According to HSEsol, CrB-type MoB (+2.4% biaxial strain in the (100) plane) has a computed energy band gap of 0.00 eV. Measurements on unstrained MoB (β, Cmcm) find a band gap of 0 eV (metallic, no gap).
At the PET-OMat-S (machine-learned potential) level, MnSr$_2$SO$_6$ (space group Fm$\bar{3}$m) (remark: not the ground state; without LO-TO splitting) shows a highest phonon wavenumber at q = 0 (without LO–TO splitting) of 724 cm-1.
According to r2SCAN, Ga$_5$As$_4$Sb (space group Imm2) has a frequency of the lowest Γ-point optical mode (negative values denote imaginary frequencies) of 57.73 cm-1, a direction-averaged lattice contribution to the thermal conductivity at 300 K of 23.99 W/mK and a mean phonon thermal conductivity κ$_{ph}$ at 300 K, excluding phonon-isotope scattering of 24.45 W/mK.
At the PBEsol+DMFT level, Al$_2$AgAuTi$_2$ (space group P$\bar{6}$m2) shows a largest long-lived d-shell local moment in the paramagnetic state of 0.409 μB, an instantaneous d-shell moment (maximum over sites) of 1.717 μB and a ratio of the quasiparticle effective mass to the band mass of 1.329.
At the r2SCAN+D3(BJ)+SOC level, HgBaSe$_2$ (space group Amm2) (+2% uniaxial strain along [100], other dimensions held) shows a computed energy band gap of 1.42 eV. Experimentally, unstrained HgBaSe2 (Pmc21) has a band gap of 1.56 eV (optical diffuse reflectance spectroscopy).
According to LDA, Al5As4Sb (space group Imm2) has a hole effective mass (harmonic mean over directions) of 0.336 m0.
At the HSE06 level, Zn$_4$CoMn (space group P4/mmm) (-3% uniaxial strain along [100]) shows a volume per atom of 14.2 Å³ per atom.
At the HISS level, Cu5Si (space group P-62m) (-2% uniaxial strain along [11-20]) shows a computed energy band gap of 0.00 eV.